Compound  Space group  Case  Functional  Result  experiment
OSe<sub>2</sub>SnSr  P2<sub>1</sub>2<sub>1</sub>2<sub>1</sub>  -  r2SCAN  density 4.624 g/cm³; mean distance to the nearest neighbour 2.277 Å; lattice constant a 4.728 Å; lattice constant b 8.624 Å; lattice constant c 13.40 Å; mean distance from the Sn site to its 2 nearest neighbours 1.997 Å  -
AgCs<sub>2</sub>Fr<sub>3</sub>PSb  R3m  -  r2SCAN  density 5.647 g/cm³; mean distance to the nearest neighbour 3.312 Å; lattice constant a 6.426 Å; lattice constant c 29.49 Å; mean distance from the Cs site to its first shell of neighbours 4.192 Å  -
Ge<sub>4</sub>SeSn<sub>2</sub>Te<sub>5</sub>  P3m1  -  PBEsol  density 6.383 g/cm³; mean distance to the nearest neighbour 2.884 Å; lattice constant a 4.212 Å; lattice constant c 21.08 Å; mean distance from the Ge site to its 6 nearest neighbours 2.963 Å  -
Ga2AlN3  F222  -  HSE06  density 5.229 g/cm³; mean distance to the nearest neighbour 1.919 Å  -
AlIn<sub>2</sub>NSb<sub>2</sub>  F222  -  PBEsol  density 6.691 g/cm³; mean distance to the nearest neighbour 2.504 Å; lattice constant a 3.351 Å; lattice constant b 6.794 Å; lattice constant c 22.42 Å; mean distance from the N site to its 4 nearest neighbours 2.301 Å  -
FSeY  P6<sub>3</sub>/mmc  -  HSE06  density 4.840 g/cm³; mean distance to the nearest neighbour 2.595 Å; lattice constant a 4.080 Å; lattice constant c 17.79 Å; mean distance from the Se site to its 4 nearest neighbours 2.844 Å  -
Hg<sub>5</sub>S<sub>6</sub>Sn  P2/m  -  r2SCAN  density 8.481 g/cm³; mean distance to the nearest neighbour 2.733 Å; lattice constant a 6.816 Å; lattice constant b 3.923 Å; lattice constant c 9.622 Å; β of the conventional cell 90.02 °  -
Hg<sub>2</sub>P<sub>3</sub>SbSn<sub>2</sub>  C2  -  r2SCAN  density 6.418 g/cm³; mean distance to the nearest neighbour 2.578 Å; lattice constant a 13.36 Å; lattice constant b 6.061 Å; lattice constant c 6.094 Å; β of the conventional cell 116.5 °  -
PtTe  P6<sub>3</sub>/mmc  -  r2SCAN  density 12.25 g/cm³; mean distance to the nearest neighbour 2.816 Å; lattice constant a 4.240 Å; lattice constant c 5.620 Å; mean distance from the Pt site to its 6 nearest neighbours 2.818 Å  a = 4.138, c = 5.461 Å (NiAs type)
AgAl<sub>5</sub>Co<sub>4</sub>  P4/mmm  -  r2SCAN  density 6.503 g/cm³; mean distance to the nearest neighbour 2.476 Å; lattice constant a 2.813 Å; lattice constant c 15.44 Å; mean distance from the Ag site to its 12 nearest neighbours 2.834 Å  -
F<sub>8</sub>Li<sub>2</sub>U  I4/mmm  -  HSE06  density 4.846 g/cm³; mean distance to the nearest neighbour 2.129 Å; lattice constant a 5.230 Å; lattice constant c 10.12 Å; mean distance from the Li site to its 8 nearest neighbours 2.262 Å  -
Se<sub>2</sub>Y  P4/nmm  -  PBEsol  density 6.187 g/cm³; mean distance to the nearest neighbour 2.906 Å; lattice constant a 4.016 Å; lattice constant c 8.216 Å; mean distance from the Y site to its 9 nearest neighbours 2.975 Å  a = 4.014, c = 8.267 Å (single crystal, single-crystal X-ray diffraction)
AlGa<sub>3</sub>Se<sub>4</sub>Sn<sub>4</sub>  Pm  -  r2SCAN+rVV10  density 5.062 g/cm³; mean distance to the nearest neighbour 2.559 Å; lattice constant a 7.112 Å; lattice constant b 4.049 Å; lattice constant c 11.94 Å; β of the conventional cell 101.5 °  -
AsCs<sub>3</sub>O<sub>2</sub>S<sub>2</sub>  Imm2  -  PBEsol  density 3.787 g/cm³; mean distance to the nearest neighbour 2.361 Å; lattice constant a 6.815 Å; lattice constant b 10.40 Å; lattice constant c 7.052 Å; mean distance from the As site to its 2 nearest neighbours 1.714 Å  -
CdGeNSr<sub>2</sub>  P2<sub>1</sub>/m  -  PBEsol  density 5.130 g/cm³; mean distance to the nearest neighbour 2.414 Å; lattice constant a 7.527 Å; lattice constant b 3.787 Å; lattice constant c 8.948 Å; β of the conventional cell 108.2 °  -
VNiGe  P-62m  -  r2SCAN  density 7.709 g/cm³; mean distance to the nearest neighbour 2.416 Å; lattice constant a 6.003 Å; lattice constant c 3.774 Å; shortest distance from Ni to another atom 2.324 Å  -
BiKSr  P4/nmm  -  HSE06  density 4.009 g/cm³; mean distance to the nearest neighbour 3.433 Å; lattice constant a 5.694 Å; lattice constant c 8.577 Å; mean distance from the Bi site to its 5 nearest neighbours 3.411 Å  -
KNbO3  Pm-3m  -0.5% uniaxial strain along [001]  HSE06  density 4.757 g/cm³; mean distance to the nearest neighbour 2.150 Å; shortest distance from O to its first shell of neighbours 1.980 Å; longest distance from O to its first shell of neighbours 1.992 Å; mean transverse strain 0.084 %  unstrained KNbO3 (cubic perovskite, Pm-3m): density = 4.634 g/cm³ (calculated from crystal structure)
AsInO<sub>4</sub>  C222<sub>1</sub>  -  r2SCAN  density 4.801 g/cm³; mean distance to the nearest neighbour 1.762 Å; lattice constant a 5.942 Å; lattice constant c 7.983 Å; mean distance from the In site to its 4 nearest neighbours 2.081 Å  -
AlCoGa  P4<sub>2</sub>/mmc  -  r2SCAN  density 5.928 g/cm³; mean distance to the nearest neighbour 2.424 Å; lattice constant a 4.080 Å; lattice constant c 5.238 Å; mean distance from the Co site to its 10 nearest neighbours 2.463 Å  -
Ge<sub>2</sub>Pd<sub>3</sub>SiTi<sub>3</sub>  Imm2  -  r2SCAN  density 6.872 g/cm³; mean distance to the nearest neighbour 2.531 Å; lattice constant a 4.168 Å; lattice constant b 12.51 Å; lattice constant c 5.897 Å; mean distance from the Pd site to its 8 nearest neighbours 2.553 Å  -
C8H10Sb2  P21/c  -  r2SCAN+D3(BJ)  density 2.906 g/cm³; mean distance to the nearest neighbour 1.235 Å; lattice constant a 6.910 Å; lattice constant b 5.908 Å; lattice constant c 10.22 Å; β of the conventional cell 106.7 °  -
Mg2LiAlTe4  I-42m  -  HSE06  density 3.859 g/cm³; mean distance to the nearest neighbour 2.687 Å; lattice constant a 6.424 Å; lattice constant c 12.36 Å; mean distance from the Li site to its 4 nearest neighbours 2.789 Å  -
Fe<sub>2</sub>Sn<sub>2</sub>Y  I4/mmm  -  r2SCAN  density 7.103 g/cm³; mean distance to the nearest neighbour 2.741 Å; lattice constant a 4.121 Å; lattice constant c 12.06 Å; mean distance from the Fe site to its 4 nearest neighbours 2.619 Å  -
Nb<sub>2</sub>Se<sub>8</sub>TaW  P-6m2  -  r2SCAN+rVV10  density 7.432 g/cm³; mean distance to the nearest neighbour 2.583 Å; lattice constant a 3.421 Å; lattice constant c 26.06 Å; mean distance from the Se site to its 3 nearest neighbours 2.583 Å  -
VFe4AlSi2  R-3m  R-3m order with 50% unlike pairs  r2SCAN  density 6.929 g/cm³; mean distance to the nearest neighbour 2.369 Å; lattice constant a 3.924 Å; lattice constant c 38.55 Å  -
PdSe  P63/mmc  -  PBEsol  density 8.621 g/cm³; mean distance to the nearest neighbour 2.620 Å; lattice constant a 3.826 Å; lattice constant c 5.635 Å; mean distance from the Se site to its 6 nearest neighbours 2.620 Å  PdSe (P42/m): density = 7.8 g/cm³
La2GaAl2Sn  Ama2  -  r2SCAN  density 5.598 g/cm³; mean distance to the nearest neighbour 2.791 Å; lattice constant a 9.015 Å; lattice constant b 8.896 Å; lattice constant c 15.39 Å  -
Au<sub>3</sub>Sb  Pm-3m  -  r2SCAN  density 15.22 g/cm³; mean distance to the nearest neighbour 3.018 Å; lattice constant a 4.268 Å; mean distance from the Au site to its 12 nearest neighbours 3.018 Å  -
CsF<sub>6</sub>Fe  R-3  -  PBEsol  density 3.703 g/cm³; mean distance to the nearest neighbour 1.928 Å; lattice constant a 7.799 Å; lattice constant c 7.732 Å; mean distance from the Cs site to its 12 nearest neighbours 3.133 Å  -
CuNi<sub>3</sub>Pt<sub>4</sub>  I4/mmm  -  r2SCAN  density 16.02 g/cm³; mean distance to the nearest neighbour 2.615 Å; lattice constant a 3.850 Å; lattice constant c 14.26 Å; mean distance from the Cu site to its 12 nearest neighbours 2.665 Å  -
CdHgZn2S4  Ama2  -  HSE06  density 5.229 g/cm³; mean distance to the nearest neighbour 2.396 Å; lattice constant a 8.017 Å; lattice constant b 8.043 Å; lattice constant c 11.27 Å  -